{"formula": "Al4B4Be3Li", "sg": "P-43m", "xc": "DFT-r2SCAN", "atomic volume [Å3/atom]": 10}
{"formula": "BaBi5Na3Ni", "sg": "P2_1/m", "case": "no spin", "xc": "r2SCAN+rVV10", "atomic volume [Å3/atom]": 29}
{"formula": "AsBGe4Os6Sc6", "sg": "P-62m", "xc": "DFT-r2SCAN", "atomic volume [Å3/atom]": 16}
{"formula": "Ta7Sb", "sg": "F4132", "xc": "DFT-r2SCAN", "atomic volume [Å3/atom]": 18}
{"formula": "CdGa2N4Si", "sg": "Pmn2_1", "xc": "r2SCAN+rVV10", "atomic volume [Å3/atom]": 12}
{"formula": "AgNbO3", "sg": "C2/m", "xc": "DFT-r2SCAN", "atomic volume [Å3/atom]": 14, "experiment": "AgNbO3 (Pbcm): volume = 12.15 Å³/atom (292 K, diffraction)"}
{"formula": "B4CaMn", "sg": "Pbam", "xc": "DFT-r2SCAN", "atomic volume [Å3/atom]": 10}
{"formula": "Ga4N4OZn", "sg": "Imm2", "xc": "DFT-HSE06", "atomic volume [Å3/atom]": 12}
{"formula": "La2O7Ti2 pyrochlore", "xc": "DFT-r2SCAN", "atomic volume [Å3/atom]": 13, "experiment": "La2O7Ti2 (P21): volume = 12.65 Å³/atom (diffraction)"}
{"formula": "As3Cd2Ga3S3Zn", "sg": "Pmm2", "xc": "DFT-r2SCAN", "atomic volume [Å3/atom]": 23}
{"formula": "Li2O7Si3", "sg": "Cmc2_1", "xc": "DFT-r2SCAN", "atomic volume [Å3/atom]": 12, "experiment": "Li2O7Si3 (Pbcm): volume = 11.95 Å³/atom (298 K, diffraction)"}
{"formula": "RaHg", "sg": "Cmcm", "xc": "DFT-r2SCAN", "atomic volume [Å3/atom]": 41}
{"formula": "Bi2Mg6Al3SbTe6", "sg": "P31m", "xc": "r2SCAN+rVV10", "atomic volume [Å3/atom]": 32}
{"formula": "GeInPSe6Ti", "sg": "R3", "xc": "optB88-vdW", "atomic volume [Å3/atom]": 26}
{"formula": "paramontroseite VO2", "sg": "Pnma", "xc": "r2SCAN+U", "atomic volume [Å3/atom]": 11, "experiment": "volume = 11.21 Å³/atom (diffraction)"}
{"formula": "AgIO6Pb2", "sg": "Pa-3", "xc": "r2SCAN+U", "atomic volume [Å3/atom]": 15}
{"formula": "CaFeLiMgO4", "sg": "P2_1/m", "xc": "r2SCAN+U+rVV10", "atomic volume [Å3/atom]": 12}
{"formula": "CsBa2I5", "sg": "Cmcm", "xc": "DFT-HSE06", "atomic volume [Å3/atom]": 56}
{"formula": "HeSi", "sg": "Fd-3m", "xc": "DFT-r2SCAN", "atomic volume [Å3/atom]": 12}
{"formula": "Ba8O7", "sg": "Fm-3m", "xc": "r2SCAN+rVV10", "atomic volume [Å3/atom]": 22}
{"formula": "MoO6Te", "sg": "R-3", "xc": "DFT-r2SCAN", "atomic volume [Å3/atom]": 12}
{"formula": "anticotunnite Li2O", "xc": "DFT-r2SCAN", "atomic volume [Å3/atom]": 8, "experiment": "Li2O (Fm-3m): volume = 8.18 Å³/atom (diffraction)"}
{"formula": "Al2CTe", "sg": "Pna2_1", "xc": "r2SCANh", "atomic volume [Å3/atom]": 19}
{"formula": "Cs4Pt3S5", "sg": "R-3c", "xc": "DFT-r2SCAN", "atomic volume [Å3/atom]": 31}